Calculations on RbLiBr2 [Immm] with r2SCAN yield a calculated direct gap E<sub>g</sub>,dir of 4.918 eV.
Experimentally, P (Cmce) has an optical gap of 1.73 eV (nanostructure, 1 layer, 77 K, polarised reflectance). With r2SCAN+D3(BJ), we obtain for a freestanding sheet of P [P-3m1, trigonal] (layer count 1) a calculated direct gap E<sub>g</sub>,dir of 2.390 eV.
With LDA, we obtain for Ba1 Sn2 Te3 [C2/c, monoclinic] a calculated direct gap E<sub>g</sub>,dir of 0.984 eV.
Calculations on Ag2 Cd1 Se2 Si1 Te2 [Fmm2, orthorhombic] with HISS yield a calculated direct gap E<sub>g</sub>,dir of 1.357 eV.
Calculations on the Ca5 S6 Sr1(010) surface [C2/m, monoclinic] (d<sub>slab</sub> = 18.1 Å) with vdW-DF3-opt1 yield a calculated direct gap E<sub>g</sub>,dir of 1.888 eV.
Calculations on Pd1 Rb2 Se2 [Immm, orthorhombic] with HSE06 yield a calculated direct gap E<sub>g</sub>,dir of 2.456 eV.
Calculations on N4 O1 Sr8 [F-43m, cubic] with HSE06 yield a calculated direct gap E<sub>g</sub>,dir of 1.023 eV and a m<sub>h</sub>* (harmonic average over directions) of 0.698 m0.
Calculations on the Lu1 O4 Y1(010) surface [Cm, monoclinic] (d<sub>slab</sub> = 7.3 Å) with HSEsol+SOC yield a calculated direct gap E<sub>g</sub>,dir of 3.973 eV.